Calculated properties

r2SCAN+rVV10 run on tetragonal potassium lithium scandium chloride (K2LiScCl6) in I4/m, no. 87, (100) face, 6.9 Å thin film finished: electron affinity = 2.33 eV
HSE06 run on tetragonal rhodium molybdenum oxide (Rh2MoO6) in P42/mnm, no. 136, (001) face, 4.5 Å thin film (remark: doubtful) finished: calculated smallest valence-to-conduction band gap at the same k-point = 1.423 eV
r2SCAN run on tetragonal intermetallic TaRh2Ni(100) surface in I4/mmm, no. 139, 3.9 Å thin film finished: surface formation energy = 2.54 J m⁻²
r2SCAN+SOC run on YRu2BP in Cmcm finished: calculated bandgap energy = 0.00 eV
r2SCAN run on tetragonal intermetallic Fe6Co4PtNi in P4mm, no. 99 finished: lattice parameter along the a axis = 2.796 angstrom, c-axis length = 18.22 angstrom
N12-SX run on rhombohedral Cd2 S3 Te1 Zn2(11-20) surface in R3m, no. 160, 6.1 Å thin film finished: calculated smallest valence-to-conduction band gap at the same k-point = 2.748 eV
PBEsol run on YRuO4 in P21/c, (001) surface, 10.8 Å film finished: N(E) within ~0.2 eV of E_F = 0.419 states/eV per atom
r2SCAN run on monoclinic barium lanthanum tin oxide (BaLa2SnO6) in P21/c, no. 14 finished: reciprocal of the direction-averaged inverse hole effective mass = 1.521 m_0
MACE-MPA-0 (machine-learned potential) run on monoclinic Ba2 Bi1 O6 Sb1 in C2/m, no. 12 finished: volume = 16.3 Å3/atom; vs measured: volume 15.54 Å³/atom (diffraction)
PET-OMat-S (machine-learned potential) run on LaIrRhSb2 in P4/nmm, neutral Sb-on-Rh antisite, 30-atom cell, from the pure elements finished: ΔE_f = 1.53 eV
rSCAN run on monoclinic Al2 In1 P2 Sb1 in Cm, no. 8 finished: calculated largest energy gap near the Fermi level = 1.365 eV, calculated energy of the lowest unoccupied state relative to the highest occupied state = 1.365 eV
PBEsol run on trigonal intermetallic SrMgCu2Zn2(11-20) surface in P-3m1, no. 164, 8.6 Å thin film finished: E_vac − E_F = 3.62 eV
LDA run on monoclinic Al4 As2 In1 Sb3(010) surface in Cm, no. 8, 4.3 Å thin film finished: calculated smallest valence-to-conduction band gap at the same k-point = 1.667 eV
TM run on tetragonal intermetallic LaNiGa3 in I4mm, no. 107 finished: N(E) within ~0.4 eV of E_F = 0.501 states/eV per atom
r2SCAN run on orthorhombic Al6 As3 Ga1 P4 in Imm2, no. 44, neutral As-on-Al antisite defect (As_Al) (next to 1 As and 3 P), 28-atom supercell, referenced to the pure elements finished: ΔE_f = 2.97 eV
r2SCAN run on Ti2V2C3 in C2/m, (010) surface, 6.0 Å film (remark: doubtful: it includes the strain energy of another functional's geometry) finished: surface formation energy = 3.52 J m⁻²
LDA run on tetragonal Ge2 Si2 Ta1 W1 in P4/mmm, no. 123, neutral Ge vacancy (V_Ge), 24-atom supercell, referenced to the pure elements (remark: doubtful: it includes the strain energy of another functional's geometry) finished: ΔE_f = 2.96 eV
PBEsol run on triclinic Au2 S1 Se3 Sn1 Sr1 in P1, no. 1 finished: reciprocal of the direction-averaged inverse hole effective mass = 0.516 m_0
PBEsol run on rhombohedral rubidium potassium copper phosphide (Rb2KCu3P2) in R-3m, no. 166 finished: static dielectric constant κ = 12.9
r2SCAN run on Nb2CrFe3 in P63/mmc (remark: doubtful; without LO-TO splitting) finished: top zone-centre optical mode = 373 1/cm
r2SCAN run on FeSi2 in Cmce, Co substituting for Fe (site 2 of 2), 1 in 8 finished: lattice parameter along the a axis = 9.876 angstrom, b-axis length = 7.700 angstrom, c-axis length = 7.757 angstrom, average distance from the impurity site to the 8 nearest atoms = 2.358 angstrom, ΔV/V (per-atom volumes) = 0.597 %
r2SCAN run on rhombohedral vanadium thallium fluoride (VTlF2) in R-3m, no. 166 finished: magnetization M = 0.75 μB/atom
r2SCAN run on orthorhombic tungsten molybdenum silicide (WMo2Si6) in Fmmm, no. 69, (001) face, 6.8 Å thin film finished: N(E) within ~0.2 eV of E_F = 0.538 states/eV per atom
LDA run on cotunnite PbCl2 in Pnma, (001) surface, 10.0 Å film (remark: doubtful: it includes the strain energy of another functional's geometry) finished: surface formation energy = 0.43 J m⁻²